monoclinic LaBrCl2 in Pm was studied in PET-OMat-S (machine-learned potential), where its volume per atom equals 28.8 Å3/atom. Within DFT-LDA, tetragonal yttrium oxyselenide in I4/mmm is found to have a volume per atom of 16.7 Å3/atom. Within CHGNet 0.3.0 (machine-learned potential), trigonal ordered Cd0.5Zn0.5Se in P3m1 is found to have a volume per atom of 26.6 Å3/atom. Within r²SCAN, orthorhombic Au3Pd in Pmmn is found to have a volume per atom of 16.9 Å3/atom. SrZn2CO in P3m1 was studied in SevenNet-l3i5 (machine-learned potential), where its volume per atom equals 14.9 Å3/atom. Within GGA-PBE, CaCH2O3Cl in C2/m is found to have a volume per atom of 12.3 Å3/atom. As measured, CaCH2O3Cl (C2/m) has a volume of 11.88 Å³/atom (diffraction). tetragonal MnNiAl2 in P4/mmm was studied in DFT-LDA, where its volume per atom equals 11.7 Å3/atom. Within PET-OMAD-S (machine-learned potential), rhombohedral ordered Ge0.2Si0.8 in R3m (biaxially strained by +1% in the (10-10) plane) is found to have a volume per atom of 20.8 Å3/atom. beta-cristobalite-type germanium oxide in I-42d was studied in r2SCAN+D3(BJ)-ATM, where its volume per atom equals 15.7 Å3/atom. Experiment gives GeO2 (P42/mnm) a volume of 9.21 Å³/atom (diffraction). Within MACE-MPA-0+D3(BJ) (machine-learned potential), MgZn4O5 in C2/m (-0.5% biaxial strain in the (001) plane) is found to have a volume per atom of 9.8 Å3/atom. α-silicon nitride in P31c (biaxially strained by -1.6% in the (0001) plane) was studied in MACE-MPA-0 (machine-learned potential), where its volume per atom equals 10.4 Å3/atom. In the lab, unstrained Si3N4 (P31c) shows a volume of 10.49 Å³/atom (diffraction). rock-salt yttrium antimonide was studied in GGA-PBEsol, where its volume per atom equals 28.6 Å3/atom. In the lab, it shows a volume of 29.28 Å³/atom (diffraction). trigonal CdZn2S3 in P3m1 (uniaxially strained by +1.5% along [11-20]) was studied in GGA-PBE, where its volume per atom equals 22.1 Å3/atom. CdZnCl4 in P2/m was studied in SevenNet-0+D3(BJ) (machine-learned potential), where its volume per atom equals 23.6 Å3/atom. Within PET-OMAD-S (machine-learned potential), luzonite Ga0.75Al0.25As (at a pressure of 6 GPa) is found to have a volume per atom of 21.1 Å3/atom. rhombohedral ScZnInO4 in R3m was studied in GGA-PBEsol, where its volume per atom equals 12.6 Å3/atom. Within GGA-PBEsol, cubic Ga2MnSi in Fm-3m (remark: not the ground state) is found to have a volume per atom of 15.2 Å3/atom. Within PET-OMAD-S (machine-learned potential), TaW3Si8 in Cmmm is found to have a volume per atom of 13.6 Å3/atom. monoclinic Ag3Au3Sn2 in Pm was studied in GGA-PBEsol, where its volume per atom equals 18.3 Å3/atom. tetragonal Fe6CoNi5 in P4/mmm was studied in MACE-MPA-0 (machine-learned potential), where its volume per atom equals 11.4 Å3/atom. rhombohedral ordered Mg0.8Zn0.2O in R-3m was studied in GGA-PBEsol, where its volume per atom equals 9.4 Å3/atom. orthorhombic ordered Zr1.5Ti0.5N in Imma (Imm2 atomic arrangement) was studied in PET-MAD-S 1.6 (machine-learned potential), where its volume per atom equals 15.2 Å3/atom. hexagonal gallium(III) nitride was studied in GGA-PBEsol, where its volume per atom equals 11.4 Å3/atom. When it is measured, the volume is 11.52 Å³/atom (diffraction). trigonal Tl2AuInCl6 in P-3m1 was studied in GGA-PBE, where its volume per atom equals 31.4 Å3/atom. cubic MoTi2Al in Fm-3m was studied in PW91, where its volume per atom equals 16.1 Å3/atom. Within GGA-PBE, tetragonal ZrCd2 in I4/mmm (biaxially strained by +1.5% in the (001) plane) is found to have a volume per atom of 22.1 Å3/atom. Within MACE-MPA-0 (machine-learned potential), cubic V6PdSi in Pm-3 is found to have a volume per atom of 13.2 Å3/atom. Within GGA-PBE, Ca2Cu6P5 in I4/mmm (-2% biaxial strain in the (001) plane) is found to have a volume per atom of 14.9 Å3/atom. rhombohedral Ga2Al2BP5 in R3m was studied in PET-OMat-S+D3(BJ) (machine-learned potential), where its volume per atom equals 18.4 Å3/atom. Mo in Im-3m was studied in r²SCAN, where its volume per atom equals 15.7 Å3/atom. Measurements on it find a volume of 15.59 Å³/atom (diffraction). tetragonal MnGe4Se2Te3 in I4mm was studied in GGA-PBE, where its volume per atom equals 25.1 Å3/atom. demicheleite-(Br) (BiSBr) in Pnma (+0.75% uniaxial strain along [010]) was studied in PBE+D3(BJ), where its volume per atom equals 26.9 Å3/atom. In the lab, unstrained BiSBr (Pnma) shows a volume of 26.00 Å³/atom (diffraction).